formula  space group  system  theory  remark  highest optical phonon frequency at Γ [1/cm]  lab value
B1 CaO  -  +1.6% strain along the [110] axis, no transverse cell relaxation  r2SCAN+D3(BJ)  without LO-TO splitting  295  unstrained CaO (Fm-3m): highest zone-centre phonon 311 cm⁻¹
SrCdCu4O6  Pmm2, orthorhombic  -  r²SCAN  without LO-TO splitting  608  -